Calculated properties

TiTaC2 (R3m), -1% (0001) biaxial strain by DFT-PBE -> volume per atom 14 A^3/atom
In2GaAlS6 (R3), R3 order with 25% unlike pairs by PET-OMAD-S (machine-learned potential) -> volume per atom 20 A^3/atom
ZrNb2N3 (I4/mmm) by DFT-PBE -> volume per atom 11 A^3/atom
Ga2Al3P2As3 (R3m) by MACE-MPA-0+D3(BJ) (machine-learned potential) -> volume per atom 22 A^3/atom
ordered Ge0.25Si0.75 (P3m1), uniaxially strained by +0.8% along [0001] by GFN1-xTB (tight binding) -> volume per atom 23 A^3/atom
YAgSTe (Pmm2) by PET-OMat-S+D3(BJ) (machine-learned potential) -> volume per atom 25 A^3/atom
YLuO3 (P3m1), +3.6% (0001) biaxial strain by PET-OMAD-S (machine-learned potential) -> volume per atom 13 A^3/atom
rutile HfO2, uniaxially strained by +1% along [110] by DFT-PBEsol -> volume per atom 12 A^3/atom; vs lab value: unstrained HfO2 (P21/c): volume = 11.53 Å³/atom (diffraction)
fct PtFe, -3% (110) biaxial strain by DFT-PBEsol (remark: not the ground state) -> volume per atom 13 A^3/atom; vs lab value: unstrained PtFe (P4/mmm): volume = 13.70 Å³/atom (diffraction)
In2AlGaN3As (Amm2) by PET-OMat-S+D3(BJ) (machine-learned potential) -> volume per atom 16 A^3/atom
1T-PdTe2, +3.6% (0001) biaxial strain by DFT-PBE -> volume per atom 27 A^3/atom; vs lab value: unstrained PdTe2 (P-3m1): volume = 23.90 Å³/atom (113 K, diffraction)
Y5Si3H (P63/mcm) by DFT (r2SCAN) -> volume per atom 22 A^3/atom
In2GaAlAs4 (Cm) by PET-OMat-S (machine-learned potential) -> volume per atom 27 A^3/atom
α-Ge3N4 by PET-MAD-S 1.6 (machine-learned potential) -> volume per atom 12 A^3/atom
WMo3Se2Te6 (Pm), +0.5% (001) biaxial strain by rev-vdW-DF2 -> volume per atom 24 A^3/atom
Ga2NP (P-6m2) by optB86b-vdW -> volume per atom 17 A^3/atom
3C-SiC (F-43m) by MACE-MPA-0+D3(BJ) (machine-learned potential) -> volume per atom 10 A^3/atom; vs lab value: volume = 10.35 Å³/atom (diffraction)
Mg2LaTe3F (P-6m2), +2.4% (0001) biaxial strain by PET-MAD-S 1.6 (machine-learned potential) -> volume per atom 26 A^3/atom
NbWTi2O8 (Imm2), -1% uniaxial strain along [010] by DFT-PBE -> volume per atom 11 A^3/atom
SnSi2Ge3 (Cm), Cm order with 44% unlike pairs by RPBE -> volume per atom 25 A^3/atom
In2GaAs3 (I-4m2), -1.6% (001) biaxial strain by PET-OMat-S (machine-learned potential) -> volume per atom 27 A^3/atom
Al3V3As8 (P-6) by MACE-MPA-0 (machine-learned potential) -> volume per atom 26 A^3/atom
Sb2Ga3P5 (I-4m2) by PET-OMat-S (machine-learned potential) -> volume per atom 24 A^3/atom
Ta2Nb4AsP5 (Imm2), +2% uniaxial strain along [001] by DFT-PBEsol -> volume per atom 16 A^3/atom
CaZn3O4 (Amm2), -1% (010) biaxial strain by DFT (r2SCAN) -> volume per atom 14 A^3/atom
ordered Cd0.5Zn0.5O (R3m), -0.5% (11-20) biaxial strain by DFT-PBE -> volume per atom 15 A^3/atom
WTeCrMoSe12 (P4) by PET-OMAD-S (machine-learned potential) -> volume per atom 30 A^3/atom
Al2AsP (P-4m2) by DFT-PBE -> volume per atom 22 A^3/atom
CoWP (Pnma) by DFT-PBEsol -> volume per atom 12 A^3/atom
In5NP2As2 (R3m) by GFN1-xTB (tight binding) -> volume per atom 25 A^3/atom
Ge2Sb2Te5 (P-1), P-1 ordered phase, 50% dissimilar pairs by DFT-PBEsol -> volume per atom 30 A^3/atom
GaAlInP3 (Cm) by PET-OMAD-S+D3(BJ) (machine-learned potential) -> volume per atom 21 A^3/atom